Computed values

TiBr2Cl2 (C2)
functional: r²SCAN+D3(BJ)
theoretical band gap: 2.02 eV

(100)-oriented ZrCuSiP surface (P4/nmm), film thickness 5.3 Å
functional: PBE+rVV10L
remark: doubtful: it includes the strain energy of another functional's geometry
surface energy: 2.11 J/m2

SnP3 (R-3m)
functional: RPBE+D3
density of states within about 0.4 eV of the Fermi level: 0.221 states/eV per atom

NbWS4, neutral S-site vacancy (next to 2 Nb and 1 W) in a sheet, 36-atom simulation cell
functional: LDA
remark: doubtful
work function: 6.06 eV

TaWS2Se2 (P3m1), substitutional Y on the Ta site (next to 3 S and 3 Se), 1 of 6 replaced
functional: optB88-vdW
remark: doubtful: it includes the strain energy of another functional's geometry
substitution energy: -0.05 eV

(110)-oriented RuRhAl2 surface (P4/mmm), film thickness 10.6 Å
functional: PBE
density of states within about 0.2 eV of the Fermi level: 0.678 states/eV per atom

MgGeN2 (P3m1), under -2.25% of biaxial strain in the (0001) plane (on the ordered crystal's own axes)
functional: mBJ
theoretical widest gap near the Fermi level: 1.613 eV
theoretical gap between filled and empty levels: 1.613 eV
experimental value: MgGeN2 (Pna21): band gap 4.28 eV (film, optical transmittance)

(100)-oriented RuPdGe2 surface (P21), film thickness 9.7 Å
functional: PBE
remark: doubtful: it includes the strain energy of another functional's geometry
surface energy: 0.78 J/m2